MoPd3 in P63/mmc / LDA / calculated band-gap energy 0.00 eV
HP1-SiS2, ε = +2.4% along [010], all other strain components zero / N12-SX / calculated band-gap energy 4.44 eV
intermetallic NiSn2 in R-3m, in the unit cell of AuSn2 / r²SCAN / calculated band-gap energy 0.00 eV
NiWO4 in P2/c, -1.5% biaxial strain in the (100) plane / r²SCAN (remark: not the ground state) / calculated band-gap energy 1.71 eV; vs observed: unstrained NiWO4 (monoclinic wolframite, P2/c): band gap 3.0 eV (powder, 300 K, optical absorption)
VGeSb in I4mm / GW (G0W0 from PBEsol) / calculated band-gap energy 0.00 eV
intermetallic YLaAl4 in F-43m, in the unit cell of YScAl4 / HSE / calculated band-gap energy 0.00 eV
TaReSi (tantalum rhenium silicide) in P-62m / TPSS / calculated band-gap energy 0.00 eV; vs observed: TaReSi (Ima2): band gap 0 eV (a metal, no gap)
hexagonal WN in P-6m2, under biaxial strain of +1% in the (10-10) plane / HSE / calculated band-gap energy 0.00 eV